In the lab, AlAs (F-43m) shows a volume of 22.67 Å³/atom (diffraction). Calculations on WZ AlAs with PBEsol yield a volume of 22.9 A^3/atom.

Calculations on ordered Zr₀.₂₅Ti₀.₇₅O₂ (space group P2) (at 15 GPa) with PBEsol yield a volume of 9.4 A^3/atom.

Calculations on In₄SbAs₂P (space group P4̄2m) with PBE yield a volume of 30.4 A^3/atom.

Calculations on Ru₂NbTi (space group P4/mmm) (-2.25% uniaxial strain along [110]) with r2SCAN yield a volume of 15.0 A^3/atom.

Experiment gives unstrained SiO2 (P63/mmc) a volume of 15.23 Å³/atom (diffraction). With non-SCC DFTB (tight binding), we obtain for beta-tridymite SiO₂ (-0.8% uniaxial strain along [0001]) a volume of 16.2 A^3/atom.

With PBEsol, we obtain for CdAl3 (space group P-6m2) a volume of 17.6 A^3/atom.

Calculations on MoHfN₂ (space group P6̄m2) (-1% uniaxial strain along [1-100]) with PBE yield a volume of 11.0 A^3/atom.

Calculations on Fe₆Ru (space group C2/m) (+1.5% uniaxial strain along [010]) with PET-OMat-S (machine-learned potential) yield a volume of 12.1 A^3/atom.

In the lab, Cd2SrSb2 (P-3m1) shows a volume of 30.04 Å³/atom (diffraction). With r2SCAN, we obtain for Cd₂SrSb₂ (space group P3̄m1) a volume of 30.8 A^3/atom.

With PET-OMAD-S (machine-learned potential), we obtain for Zr₂TiN₃ (space group P3̄m1) a volume of 11.0 A^3/atom.

Experiment gives ZrGeO4 (I41/a) a volume of 10.41 Å³/atom (diffraction). With PW91, we obtain for ZrGeO₄ (space group Cmmm) a volume of 11.4 A^3/atom.

With PET-OMat-S (machine-learned potential), we obtain for Ti2IrNiSi2 (space group P21/m) (+0.75% uniaxial strain along [001]) a volume of 14.0 A^3/atom.